CdZnTe2 (P-4m2, #115), neutral O_i defect, 32-atom cell by mBJ → calculated largest energy gap near the Fermi level 2.034 eV, calculated HOMO-LUMO energy gap ΔEHL 2.034 eV
NaGaO2 (sodium metagallate) (R-3m, #166), neutral H_i defect, 28-atom cell by r²SCAN → calculated largest energy gap near the Fermi level 3.683 eV, calculated HOMO-LUMO energy gap ΔEHL 0.000 eV
Ge3Si2 (R3m, #160) by PBE → calculated largest energy gap near the Fermi level 0.444 eV, calculated HOMO-LUMO energy gap ΔEHL 0.444 eV; vs measured: Si0.4Ge0.6 (alloy, amorphous): optical gap = 1.53 eV (film, hydrogenated (about 10 at.% H), E04 gap (absorption 10^4 cm-1), photothermal deflection spectroscopy)
SiGe (C2/m, #12), neutral Ge_Si defect (site 3 of 3), 36-atom cell by HSE06@PBE → calculated largest energy gap near the Fermi level 1.008 eV, calculated HOMO-LUMO energy gap ΔEHL 1.008 eV; vs measured: Si0.5Ge0.5 (alloy, amorphous): optical gap = 1.43 eV (film, hydrogenated a-Si,Ge:H, about 50 at.% Ge, magnetron sputtered, Tauc plot)
Mg2CdZnO4 (P3m1), neutral Mg-on-Cd antisite, 32-atom cell by HSE06 → calculated largest energy gap near the Fermi level 2.900 eV, calculated HOMO-LUMO energy gap ΔEHL 2.900 eV
Ga3AlP4 (Pmm2, #25), neutral Ga_i defect, 32-atom cell by PBE → calculated largest energy gap near the Fermi level 1.090 eV, calculated HOMO-LUMO energy gap ΔEHL 0.000 eV
delafossite LaCuO2, Zn_Cu defect, 25% Zn by PBEsol0 (remark: doubtful: the run may have ended in a false, metastable or unconverged electronic or spin state) → calculated largest energy gap near the Fermi level 2.730 eV, calculated HOMO-LUMO energy gap ΔEHL 0.000 eV
Ge3Si3N8 (R-3m), neutral Ge-on-Si antisite (4-fold site), 28-atom cell by mBJ → calculated largest energy gap near the Fermi level 3.212 eV, calculated HOMO-LUMO energy gap ΔEHL 3.212 eV
InGaZnO4 (R3m), Cd substituting for Ga, 1 in 4 by r²SCANh → calculated largest energy gap near the Fermi level 1.853 eV, calculated HOMO-LUMO energy gap ΔEHL 0.000 eV, net spin magnetisation per cell 1 Bohr magnetons, largest local spin magnetic moment μ_spin 0.304 Bohr magnetons; vs measured: undoped InGaZnO4 (R-3m): band gap = 3.5 eV (single crystal)
GaBP2 (R3m), Sn substituting for P (next to 3 B and 1 Ga), under +1.6% of biaxial strain in the (0001) plane ({111} on the underlying cubic axes), 1 in 14 by vdW-DF-cx → calculated largest energy gap near the Fermi level 0.653 eV, calculated HOMO-LUMO energy gap ΔEHL 0.000 eV
ZrS2 (zirconium disulphide) (P21/c, #14) by HSE03 → calculated largest energy gap near the Fermi level 1.121 eV, calculated HOMO-LUMO energy gap ΔEHL 1.121 eV; vs measured: ZrS2 (P-3m1): band gap = 1.68 eV (n-type)
Pb3ZrTi2O9 (Cm, #8), neutral Pb_Ti defect (5-fold site), 30-atom cell by PBE → calculated largest energy gap near the Fermi level 2.063 eV, calculated HOMO-LUMO energy gap ΔEHL 2.063 eV
HfZrTi2O8 (P2, #3) by PBEsol → calculated largest energy gap near the Fermi level 3.130 eV, calculated HOMO-LUMO energy gap ΔEHL 3.130 eV
Cs5AgSe3 (P31m, #157), neutral V_Cs defect (3-fold site), 27-atom cell by HSEsol → calculated largest energy gap near the Fermi level 1.457 eV, calculated HOMO-LUMO energy gap ΔEHL 0.157 eV, net spin magnetisation per cell 1 Bohr magnetons, largest local spin magnetic moment μ_spin 0.071 Bohr magnetons
AlGa3O6 (Cm, #8) by PBEsol → calculated largest energy gap near the Fermi level 2.637 eV, calculated HOMO-LUMO energy gap ΔEHL 2.637 eV; vs measured: Al0.5Ga1.5O3 (alloy, monoclinic beta, C2/m): band gap = 5.15 eV (film, XPS energy loss onset)
HfSnS4 (P-3m1, #164) by r²SCAN+rVV10 → calculated largest energy gap near the Fermi level 1.187 eV, calculated HOMO-LUMO energy gap ΔEHL 1.187 eV